Computed values

With TM, we obtain for FeCoAs (P-62m) an average DOS within approximately ±0.2 eV of the Fermi level of 0.554 states/eV per atom, a spin polarisation in the vicinity of the Fermi level of -64.31 % and a largest local spin magnetic moment μ_spin of 2.053 μB.

Calculations on ZnCd₅S₂Te₄ (P3m1) with PBEsol yield a mass density of 5.569 g/cm³, a mean NN distance of 2.617 Å, a unit-cell edge length a of 4.379 Å, a length of lattice vector c of 21.58 Å and a mean distance between the Zn site and its first-shell neighbors of 2.326 Å.

With PBEsol, we obtain for ZnBi₂O₆ (Pnnm) (in the unit cell of NiBi₂O₆) a lowest photon energy hν with α ≥ 10 μm⁻¹ of 0.786 eV, a reflectance at 589 nm of 26.13 %, a 589 nm refractive index of 2.266, an extinction coefficient κ (λ = 589 nm) of 1.266, a 193 nm refractive index of 2.204 and an extinction coefficient κ (λ = 193 nm) of 0.962.

With PBEsol, we obtain for UPd2Si2 (I4/mmm) (+1.2% biaxial strain in the (001) plane) a cell volume per atom of 16.6 Å^3/atom. In the lab, unstrained UPd2Si2 (I4/mmm) shows a volume of 17.67 Å³/atom (diffraction).

With r2SCAN, we obtain for MgAl₂SnO₆ (R3) a cell volume per atom of 9.7 Å^3/atom.

Calculations on Rb2KAg3Bi2 (R-3m) with HSE06 yield a calculated direct gap Eg,dir of 1.841 eV.

Calculations on rutile VO₂ (P4₂/mnm) (uniaxial strain ε = -2.4% along [110]) with r2SCAN yield an average DOS within approximately ±0.2 eV of the Fermi level of 0.465 states/eV per atom, a spin polarisation in the vicinity of the Fermi level of 100 %, a largest local spin magnetic moment μ_spin of 1.138 μB, an energy difference ΔE with respect to the unstrained lattice of 9.225 meV atom⁻¹ and a uniaxial stress (tension positive) of -12.40 GPa.

With SOGGA11-X, we obtain for CS₂ (Pa-3) ((001) biaxial strain, ε = -0.8%) a calculated direct gap Eg,dir of 6.121 eV.

Calculations on dolomite CaMgC₂O₆ with r2SCAN yield a unit-cell edge length a of 4.810 Å, a length of lattice vector c of 15.94 Å, a mass density of 2.877 g/cm³ and a mean NN distance of 1.474 Å. As measured, CaMgC2O6 (R-3) has a = 4.803, c = 15.984 Å (dolomite) and a density of 2.84 g/cm³ (dolomite, 293 K).

Calculations on Rh₂Al₃ (P-3m1) with PBEsol yield a ΔEf of -0.81 eV atom⁻¹.

Calculations on SrPb₂Se₃ (Immm) with LDA (VWN) yield an electron band mass of 0.20 m₀.

Calculations on TiZnIn (P6₃/mmc) with LDA yield a ΔEf of -0.17 eV atom⁻¹.

Calculations on GePtS₂Te₂ (P-3m1) (in the unit cell of GeSnS₂Te₂) with r2SCAN yield an average DOS within approximately ±0.2 eV of the Fermi level of 0.296 states/eV per atom.

Calculations on Al₃SbO₇ (R3m) with PBEsol yield an orientationally averaged effective hole mass (harmonic average) of 2.399 m₀, a Hill shear modulus of 66.01 GPa, a polycrystalline Young's modulus (Hill) of 169.7 GPa, an elastic stiffness constant C11 of 242.8 GPa and an elastic stiffness constant C12 of 119.7 GPa.

Calculations on Ag₂TlFeS₄ (I-4) with OFR2 yield an average DOS within approximately ±0.2 eV of the Fermi level of 0.340 states/eV per atom, a spin polarisation in the vicinity of the Fermi level of 0.90 % and a largest local spin magnetic moment μ_spin of 3.418 μB.

With HSE06, we obtain for Ba₂HfOS₃ (Immm) ((001) biaxial strain, ε = +1%) a maximum first-shell bond length around oxygen of 2.078 Å and an ε⊥ (normal to the (001) plane) of -0.513 %.